Calculated properties

compound	space group	case	theory	remark	result	experiment
GeO6Sn2Zn	No. 146	indium incorporated on the germanium sublattice (In_Ge), 1 in every 4 substituted	HSE06	-	calculated widest gap in the density of states around EF 1.510 eV; calculated energy gap between occupied and unoccupied states 0.000 eV	-
AlCu4In3O8	No. 12	-	r2SCAN+D4	-	calculated widest gap in the density of states around EF 0.858 eV; calculated energy gap between occupied and unoccupied states 0.858 eV	-
FeGa2Ru3	No. 38	-	r2SCAN	-	net spin moment 0.62 μB/atom	-
BiSbSTe2	Cm	-	optB88-vdW	-	average electron effective mass 0.22 mₑ	-
(11-20)-oriented C2MoTaV surface	No. 160	4.5 Å thick	optB88-vdW	-	electron work function 4.09 eV	-
Ba3S2Se2Sr3Te2	No. 10	-	mTASK	-	harmonic mean of the directional hole effective masses 0.601 mₑ	-
PtV11	No. 71	-	r2SCAN	-	average DOS within approximately ±0.4 eV of the Fermi level 1.098 states/eV per atom	-
AuO2PoRb5	No. 123	neutral rubidium-on-gold antisite defect (Rb_Au), 36-atom simulation cell, with respect to the elemental phases	PBEsol	-	defect formation enthalpy ΔHf 1.57 eV	-
Cu3GaAl2Se6	C2	-	HSE06	doubtful: it includes the strain energy of another functional's geometry	formation energy -0.75 eV/atom	-
Ba2SrZr2PbO9	P-3m1	-	HSE06	-	formation energy -2.88 eV/atom	-
AgAuRhY	No. 47	lithium incorporated on the silver sublattice (Li_Ag), 1 in every 8 substituted	r2SCAN	-	substitution energy -0.26 eV	-
ordered Mg0.75Cd0.25S	No. 215	mercury incorporated on the cadmium sublattice (Hg_Cd), 1 in every 8 substituted	r2SCAN	-	a-axis lattice constant 5.715 Å; average of the 4 shortest interatomic distances from the doping site 2.565 Å; relative change in volume per atom 0.072 %	-
Ga3Al3AsSb5	Pm	In substituting for Ga (site 1 of 3), 1 in 6	SOGGA	-	calculated widest gap in the density of states around EF 0.307 eV; calculated energy gap between occupied and unoccupied states 0.307 eV	-
NiPt	-	thin film exposing the (001) face, approx. thickness 8 Å, Fe instead of the outermost Ni	r2SCAN	-	electron work function 5.23 eV	-
(110)-oriented chalcopyrite As2BeGe surface	-	7.6 Å thick	MS2	-	IP 5.32 eV	-
AlO4V	No. 12	germanium incorporated on the vanadium sublattice (Ge_V), 1 in every 6 substituted	HSE06	doubtful	calculated widest gap in the density of states around EF 2.364 eV	-
AlGa5InSb7	No. 8	dopants on mutually distant sites	LDA	doubtful: it includes the strain energy of another functional's geometry	pair association energy (negative favors association) -0.020 eV	-
Ge6NiY2	No. 6	hafnium incorporated on the yttrium sublattice (Hf_Y) (10-fold site), 1 in every 8 substituted	HISS	-	average DOS within approximately ±0.4 eV of the Fermi level 0.191 states/eV per atom	-
(100)-oriented Ni2PSiY surface	No. 107	7.7 Å thick	HSEsol	-	average DOS within approximately ±0.2 eV of the Fermi level 0.354 states/eV per atom	-
B2Ti2W	-	thin film exposing the (100) face, ca. 9 Å thick, in the ordered crystal's own setting, outermost Ti sites occupied by Zr	optB86b-vdW	-	calculated E_gap 0.00 eV	-
Al4Cu5	No. 139	palladium incorporated on the copper sublattice (Pd_Cu) (next to 4 Al and 8 Cu), 1 in every 15 substituted	HSE12	-	average DOS within approximately ±0.4 eV of the Fermi level 0.183 states/eV per atom	-
ordered BaSe0.5Te0.5	No. 59	chlorine incorporated on the selenium sublattice (Cl_Se), 1 in every 8 substituted	r2SCAN	doubtful	substitution energy 0.20 eV	-
(100)-oriented SbY2 surface	No. 129	4.4 Å thick	r2SCAN	doubtful	average DOS within approximately ±0.2 eV of the Fermi level 1.168 states/eV per atom	-
kagome-staircase Ni3O8V2	-	niobium incorporated on the vanadium sublattice (Nb_V), 1 in every 4 substituted	PBEsol	-	calculated widest gap in the density of states around EF 0.492 eV; calculated energy gap between occupied and unoccupied states 0.492 eV	undoped Ni3O8V2 (Kagome staircase, Cmce): band gap 2.29 eV (single crystal, 300 K, optical absorption)
PbS2Sn	No. 156	-	r2SCAN+rVV10+SOC	-	calculated energy gap between occupied and unoccupied states 0.068 eV	-
(110)-oriented BaLa3 surface	No. 123	10.5 Å thick	r2SCAN	-	electron work function 2.43 eV	-
Cu3In2Pd4	No. 12	-	LDA	-	average DOS within approximately ±0.2 eV of the Fermi level 0.370 states/eV per atom	-
CaHSbZn	No. 166	-	PBEsol	-	second-order elastic constant C13 21.54 GPa; second-order elastic constant C33 87.62 GPa; second-order elastic constant C44 31.48 GPa; polycrystalline Poisson's ratio ν (Hill average) 0.226; longitudinal sound velocity vl (polycrystalline) 4.427 km/s; polycrystalline shear wave velocity 2.634 km/s	-
YScCu2Ga2	P-3m1	-	PBEsol	without LO-TO splitting	top zone-centre optical mode 243 cm⁻¹	-
(110)-oriented IrO4Ti surface	No. 109	4.6 Å thick	LDA	-	electron work function 6.64 eV	-
CoSnZn	-	thin film exposing the (100) face, ca. 10 Å thick, in the ordered crystal's own setting, outermost Co sites occupied by Fe	PBEsol	-	calculated E_gap 0.00 eV	-
ordered Ta0.5Nb0.5Pd2	No. 65	-	r2SCAN+SOC	doubtful: it includes the strain energy of another functional's geometry	ΔE_mix vs. I4/mmm TaPd2 and I4/mmm NbPd2 -0.143 meV/atom	-